orthorhombic Ni3Pt in Pmmm, under uniaxial strain of +0.8% in the [010] direction by PET-OMat-S (machine-learned potential) -> strain-induced change in total energy 0.319 meV atom⁻¹, uniaxial stress (tension positive) 1.067 GPa
zinc telluride (ZnTe), under uniaxial strain of +0.8% in the [001] direction by GLLB-SC -> calculated electronic band gap 1.73 eV [experiment: unstrained ZnTe (cubic, F-43m): band gap 2.26 eV (300 K)]
trigonal GaScCu2O4 in P-3m1 by PW91 (remark: doubtful) -> hole eff. mass (directional harmonic avg.) 1.466 m_e
rhombohedral Nb2LiRbSe6 in R32 by revPBE (remark: doubtful: it includes the strain energy of another functional's geometry) -> ΔHf -0.74 eV atom⁻¹
monoclinic Ni2Co2GeSi3 in Pm, -1.5% equibiaxial strain in (001) by DFT-PBE -> first-shell Ge bond distance (max.) 2.610 angstrom, strain component in the direction normal to (001) 1.410 %
Li4CaSe2I2 in P4/mmm, on the lattice of Li4SrSe2I2 by LAK -> calculated Eg^dir 2.987 eV
orthorhombic SnGeHf2O8 in Cmm2 by SevenNet-0+D3(BJ) (machine-learned potential) (remark: without LO-TO splitting) -> highest optical phonon frequency at Γ 783 cm-1
cubic indium(II) sulfide (InS) in Fm-3m, 1 GPa by DFT-PBE -> mean atomic volume 22.6 Å³ per atom [experiment: InS (Pnnm) at ambient pressure: volume 23.29 Å³/atom (diffraction)]
orthorhombic Na2Ge2Se5 in Cmcm, under uniaxial strain of -1.6% in the [010] direction by DFT-PBEsol -> first-shell Se bond distance (max.) 2.395 angstrom, average transverse strain 0.505 %
tetragonal hafnium zirconate (HfZrO4) in P-4m2, +3.6% [001] uniaxial strain, lateral dimensions fixed by DFT-PBEsol -> static εr 107.7 [experiment: Hf0.5Zr0.5O2 (alloy, mixed orthorhombic/tetragonal): static permittivity 36 (298 K, 10 nm ALD film, oxygen-rich (10 s ozone dose), 1 kHz, zero bias, small-signal capacitance)]
tetragonal Hf2PbSrO6 in P4/mmm by DFT-r2SCAN (remark: doubtful) -> conduction-band effective mass 0.81 m_e
rhombohedral diindium trisulfide (In2S3) in R-3m by r²SCAN+rVV10 -> lowest zone-center optical phonon frequency (negative if imaginary) -82.66 cm-1
tetragonal scandium thiophosphate (ScPS4) in I-4 by DFT-PBEsol -> mean atomic volume 21.1 Å³ per atom
CoPd3GeSi3 in Pm by DFT-PBE -> mean atomic volume 14.7 Å³ per atom
hexagonal iron monosilicide (FeSi) in P6_3/mmc, wurtzite input cell by DFT-PBEsol -> ΔHf 0.24 eV atom⁻¹ [experiment: FeSi (P213): formation enthalpy -78.5 kJ/mol (298 K)]
hcp yttrium in P6_3/mmc, +2.4% equibiaxial strain in (0001) by DFT-r2SCAN (remark: without LO-TO splitting) -> highest optical phonon frequency at Γ 163 cm-1
CsRbMnCl4 in I4mm, spins ferromagnetic by DFT-r2SCAN -> hole eff. mass (directional harmonic avg.) 0.687 m_e, highest spin moment of any atom 4.555 Bohr magnetons
MgZnAl4O8 in F-43m by DFT-PBEsol -> bulk modulus B 197 GPa
tetragonal Co2FeMn in P4/mmm by DFT-PBE (remark: without LO-TO splitting) -> highest optical phonon frequency at Γ 294 cm-1
Cs2MnNiI6 in P-3m1, -2.4% uniaxial strain along [1-100] by PET-OMat-S (machine-learned potential) -> mean atomic volume 40.6 Å³ per atom
rhombohedral Hg2SeTe in R3m by DFT-r2SCAN (remark: without LO-TO splitting) -> highest optical phonon frequency at Γ 158 cm-1
L12 PdCu3 in Pm-3m, +2% biaxial strain in the (111) plane, other dimensions held by WC -> electronic density of states near the Fermi level (within about 0.2 eV) 0.373 states/eV per atom, ⟨vF⟩ 6.311 10⁵ m/s, strain-induced change in total energy 9.514 meV atom⁻¹, half-trace of the in-plane stress tensor (compression negative) 7.070 GPa
tetragonal beryllium selenate (BeSeO4) in I-4 by r²SCANh -> calculated Eg^dir 6.509 eV
RbBaFeO3 in Cmce by DFT-r2SCAN -> magnetic moment per atom 0.00 μB/atom